First-principles data

With PBE+D3(BJ), we obtain for SnHfS₂Te₂ [P3m1] a cell volume per atom of 26 A^3/atom.
With MACE-MPA-0 (machine-learned potential), we obtain for TiZrO₄ [P2₁/c] a cell volume per atom of 12 A^3/atom.
With BLYP, we obtain for CdHgTe₂ [P4̄m2] a cell volume per atom of 40 A^3/atom.
Calculations on zinc-blende gallium nitride with r2SCAN meta-GGA yield a cell volume per atom of 11 A^3/atom. In the lab, GaN (P63mc) shows a volume of 11.52 Å³/atom (diffraction).
Calculations on Ag₈OF₃ [P3̄m1] with r2SCAN meta-GGA yield a cell volume per atom of 15 A^3/atom.
Calculations on SnGe₄Si [Imm2] with DFT (PBEsol) yield a cell volume per atom of 24 A^3/atom.
With DFT (PBEsol), we obtain for L12 titanium trialuminide a cell volume per atom of 15 A^3/atom.
With DFT (PBE), we obtain for MgNi2In [I4/mmm] a cell volume per atom of 15 A^3/atom.